- BaHg2 (space group Imma), Au substituting for Hg, 1 in 16: PET-OMAD-S (machine-learned potential) substitution energy 0.2 eV
- 4H-SiC (space group P63mc), Au substituting for Si (site 2 of 2), 1 in 16: HSE06 computed widest band gap in the vicinity of the Fermi level 0.986 eV, computed HOMO-LUMO gap 0.000 eV; vs measured: undoped SiC (4H, P63mc): band gap = 3.2 eV (scanning tunnelling spectroscopy)
- Sc6FeCoAg4 (space group Amm2): SevenNet-0 (machine-learned potential) volume per atom 19 Å^3/atom
- hexagonal Sc3Cu4Si2 (space group P-62m, #189), Cu_Si (q = 0), relative to the pure elements, supercell of 27 atoms: BEEF-vdW (remark: doubtful: it includes the strain energy of another functional's geometry) formation energy 1.6 eV
- orthorhombic LaNi2GeN(100) slab (space group Cmcm, #63), 5.5 Å thick: vdW-DF-C09 (remark: doubtful: it includes the strain energy of another functional's geometry) E_surf 2.1 J/m²
- rhombohedral Ga2Al3BN6 (space group R3, #146), Hg_Ga (site 2 of 2), site fraction 1/8: TASK net spin magnetisation per cell 1 Bohr magnetons, largest single-site spin moment (m_max) 0.156 Bohr magnetons
- trigonal HfZrN(11-20) slab (space group P3m1, #156), 4.8 Å thick: r²SCAN+SOC mean density of states in a window of roughly ±0.2 eV centred on E_F 0.743 states/eV per atom
- rhombohedral Rb3K2CuAsP (space group R3m, #160): WC formation energy from the elements -0.3 eV/atom
- Na3Sr3Sb2Bi, (10-10)-oriented film, roughly 14 angstroms thick, using the ordered phase's crystallographic axes, outermost strontium atoms replaced by europium: PBEsol electron affinity (EA) 2.5 eV
- monoclinic ordered CsBr0.6I0.4 (space group C2/m, #12), Cl_I, site fraction 1/6: r²SCAN computed widest band gap in the vicinity of the Fermi level 4.495 eV, computed HOMO-LUMO gap 4.495 eV
- TiMnCoGe (space group F-43m), (110) surface, 4.1 Å film: optPBE-vdW (remark: doubtful) workfunction 4.4 eV
- rock-salt SnTe (space group Fm-3m), Na substituting for Sn, 1 in 16: HSE06 (remark: doubtful) substitution energy -1.2 eV